Computed values

With r²SCAN, we obtain for the magnesium palladium antimonide MgPd<sub>9</sub>Sb<sub>2</sub> (P4/mmm) an ε<sub>2</sub>^inter(0.5 eV) of 50, an ε<sub>2</sub>^inter(0.75 eV) of 59, an ε<sub>2</sub>^inter(1 eV) of 57, an ε<sub>2</sub>^inter(1.25 eV) of 46, an ε<sub>2</sub>^inter(1.5 eV) of 40 and an ε<sub>2</sub>^inter(2 eV) of 31.

With r2SCAN+rVV10 shifted to the HSE06 gap, we obtain for the rubidium niobium sulfide Rb<sub>3</sub>NbS<sub>4</sub> (Pnma) an index of refraction along a at a wavelength of 589 nm of 2.15, a real part of the refractive index for E ∥ b at 589 nm of 2.18 and a RI at 589 nm (along c) of 2.15.

With r2SCAN+rVV10, we obtain for C<sub>16</sub>H<sub>4</sub>N<sub>2</sub>S<sub>2</sub>F<sub>6</sub> (P-1) a mean atomic volume of 11 A^3/atom. In experiments on C16H4N2S2F6 (P-1), the volume is 11.86 Å³/atom (93 K, diffraction).

Calculations on Ga<sub>2</sub>SbTe<sub>4</sub>Cl<sub>7</sub> (P2<sub>1</sub>/c) with r2SCAN+rVV10 yield a NN Ga–Cl separation of 2.15 Å, a nearest-neighbour spacing d(Te–Te) of 2.70 Å and a NN Sb–Te separation of 2.84 Å.

Calculations on NiPtF6 (P-31c) with r2SCAN+U yield a depth of the opposite-spin VBM below the overall VBM of 0.09 eV and an absolute difference between majority- and minority-spin CBM energies of 0.04 eV.

Calculations on C<sub>14</sub>H<sub>26</sub>Cu<sub>2</sub>N<sub>4</sub>O<sub>10</sub> (P-1) with r2SCAN+rVV10 yield an electron effective mass m<sub>n</sub>* (density of states) of 5.7 mₑ, a conduction band effective density of states N<sub>c</sub> at 300 K of 3.4e+20 cm⁻³, an energy difference from the first conduction band to the next with the same spin of 0.16 eV, an energy distance to the bottom of the conduction band of opposite spin of 0.63 eV, a hole mass of 3.8 mₑ and a density-of-states mass m<sub>d</sub>* for holes of 5.5 mₑ.

With r²SCAN, we obtain for Sc2Pd4CuSn (R-3m) a bulk modulus of 139 GPa.

With r²SCAN, we obtain for intermetallic ZrIr<sub>2</sub>Pd (P4/mmm) a R at λ = 450 nm of 60 %, a R at λ = 550 nm of 52 %, a R at λ = 633 nm of 49 % and a R at λ = 650 nm of 50 %.